Compound & Symmetry & System & observed & Functional & Remark & Result \\
\hline
ordered Sn$_{0.5}$Ge$_{0.5}$ & Cm, #8 & (001) in-plane biaxial strain of -0.5% & - & DFT-r2SCAN & - & DOS within ~0.2 eV of E$_F$ 0.392 states/eV per atom \\
Fe$_2$Co$_3$Ni$_3$ & P$\bar{4}$m2, #115 & (001) in-plane biaxial strain of -0.8% & - & DFT-PBEsol & - & net spin moment 1.50 Bohr magnetons per atom \\
zincblende InP & F$\bar{4}$3m, #216 & - & bulk modulus 71 GPa (cubic) & DFT-PBEsol & - & incompressibility 68 GPa \\
Nb$_2$S$_5$ & I4/mmm, #139 & - & - & MACE-MPA-0 (machine-learned potential) & - & lowest optical-branch frequency at the BZ center (negative for an imaginary mode) -94.30 cm⁻¹ \\
MnFePtNi & P4mm, #99 & (110) biaxial strain, ε$_∥$ = -2.4%, ε$_⊥$ = 0 & - & DFT-PBEsol & - & net spin moment 1.78 Bohr magnetons per atom \\
HfGeO4 & P-4m2 & on the lattice of HfSnO4 & - & DFT-PBEsol & - & avg. NN distance r$_{NN}$ 1.990 Å; Ge-site bond length averaged over the 4 nearest neighbours 1.974 Å \\
NbVC & P3m1, #156 & (11$\bar{2}$0) in-plane biaxial strain of +1.5% & - & DFT-PBEsol & - & unit-cell parameter a 3.026 Å; lattice parameter c 4.789 Å; density 6.899 g/cm³; avg. NN distance r$_{NN}$ 2.076 Å; shortest C–neighbor distance in the first coordination shell 2.029 Å; maximum first-shell C–neighbour separation r$_{max}$ 2.192 Å \\
Al$_8$O$_8$TeSe$_3$ & C2/m, #12 & - & - & DFT-r2SCAN & - & computed minimum direct band gap 0.266 eV \\
cubic PbF$_2$ & - & - & band gap 5.0 eV (cubic) & LAK & - & computed minimum direct band gap 5.172 eV \\
ordered YSc$_{2.5}$Ga$_{0.5}$N$_4$ & P4/mmm, #123 & (001) in-plane biaxial strain of +2% & - & SevenNet-l3i5 (machine-learned potential) & - & average volume per atom 12.6 Å³/atom \\
ordered CdS$_{0.5}$Se$_{0.25}$Te$_{0.25}$ & P3m1, #156 & - & - & SevenNet-0+D3(BJ) (machine-learned potential) & - & lowest optical-branch frequency at the BZ center (negative for an imaginary mode) 22.59 cm⁻¹ \\
ordered Ga$_{0.75}$Al$_{0.25}$Bi & R3m, #160 & - & - & DFT-PBEsol & - & DOS within ~0.2 eV of E$_F$ 0.077 states/eV per atom \\
Mg2SnGeO6 & R3 & at 8 GPa & - & DFT-PBEsol & - & computed E$_{gap}$ 3.48 eV \\
ordered In$_{0.75}$Ga$_{0.25}$Se$_{0.5}$S$_{0.5}$ & P3m1, #156 & (0001) in-plane biaxial strain of -1% & - & r²SCAN+rVV10 & - & lowest optical-branch frequency at the BZ center (negative for an imaginary mode) 18.47 cm⁻¹ \\
CsLuSn$_2$O$_6$ & I$\bar{4}$2m, #121 & - & - & HSE06@PBE & - & computed E$_{gap}$ 2.38 eV \\
ordered Sn$_{0.25}$Si$_{1.25}$Ge$_{0.5}$C & P3m1, #156 & ε_[1$\bar{1}$00] = -2.4%, uniaxial & - & GFN1-xTB (tight binding) & - & DOS within ~0.4 eV of E$_F$ 0.149 states/eV per atom; ΔE vs. the undeformed cell 5.364 meV per atom; uniaxial stress (+ tensile, − compressive) -4.271 GPa \\
CuAg2Sn & Fm-3m & - & - & SevenNet-l3i5 (machine-learned potential) & without LO-TO splitting & top zone-centre optical mode 119 cm⁻¹ \\
NaCrSnO4 & Imma & - & - & PBE+U & - & net spin moment 0.00 Bohr magnetons per atom \\
wurtzite ZnS & P63mc & +1.2% biaxial strain in the (0001) plane & unstrained ZnS (2H, P63mc): band gap 3.91 eV (2 K, gap at Gamma) & HSE06@PBE & - & computed minimum direct band gap 3.150 eV \\
Ag4Cu3In3 & Amm2 & at 10 GPa & - & DFT-PBEsol & - & unit-cell parameter a 4.562 Å; b-axis length 2.848 Å; lattice parameter c 23.89 Å; density 10.35 g/cm³; avg. NN distance r$_{NN}$ 2.693 Å; shortest In–neighbor distance in the first coordination shell 2.627 Å \\
breithauptite (NiSb) & P63/mmc & - & - & DFT-PBEsol & - & DOS within ~0.2 eV of E$_F$ 0.503 states/eV per atom; average Fermi velocity 6.155 10⁵ m/s \\
ThO$_2$ & Fm$\bar{3}$m, #225 & (001) in-plane biaxial strain of +2% & - & r²SCAN+D3(BJ)-ATM & - & harmonic mean of the directional hole effective masses 1.278 m₀; ΔE vs. the undeformed cell 14.89 meV per atom; ⟨σ$_∥$⟩ (tension positive) 8.016 GPa \\
orthorhombic SiSe$_2$ & Ibam, #72 & - & volume 28.25 Å³/atom (diffraction) & PET-OMat-S+D3(BJ) (machine-learned potential) & - & average volume per atom 27.1 Å³/atom \\
InGaS3 & R3c & - & - & DFT-r2SCAN & without LO-TO splitting & top zone-centre optical mode 355 cm⁻¹ \\
Ag$_2$LiScCl$_6$ & Fm$\bar{3}$m, #225 & at p = 6 GPa & - & DFT-r2SCAN & - & unit-cell parameter a 9.325 Å; density 3.934 g/cm³; avg. NN distance r$_{NN}$ 2.494 Å; shortest Sc–neighbor distance in the first coordination shell 2.383 Å; maximum first-shell Sc–neighbour separation r$_{max}$ 2.383 Å; relative volume change -11.68 % \\
ordered NaMnAs$_{0.5}$Sb$_{0.5}$ & P4mm, #99 & ε_[110] = +1.2%, uniaxial & - & PET-OMat-S (machine-learned potential) & doubtful: it relaxed to a cell whose proportions differ from the given one's by over 8% & average volume per atom 20.4 Å³/atom \\
MnFe3 & P2/m & - & - & MEAM (force field) & - & average volume per atom 11.9 Å³/atom \\
Ca$_6$AuIn & C2/m, #12 & - & - & DFT-PBE & - & In-site bond length averaged over the 10 nearest neighbours 3.507 Å \\
ordered Sr$_{0.5}$Ca$_{0.5}$O & R$\bar{3}$m, #166 & - & - & DFT (LDA) & - & single-crystal elastic constant C33 213.7 GPa; single-crystal elastic constant C44 84.01 GPa \\
In$_2$Ga$_2$N$_3$As & Pm, #6 & - & - & DFT-PBE & - & elastic Debye temperature θ$_D$ 371.9 K \\
PbO & - & sheet, -0.5% biaxial strain in its plane & - & DFT-PBE & - & ionisation energy 4.62 eV \\
LaLuO$_2$S & P3m1, #156 & (0001) in-plane biaxial strain of +1.5% & - & DFT-PBE & - & lowest optical-branch frequency at the BZ center (negative for an imaginary mode) 45.65 cm⁻¹ \\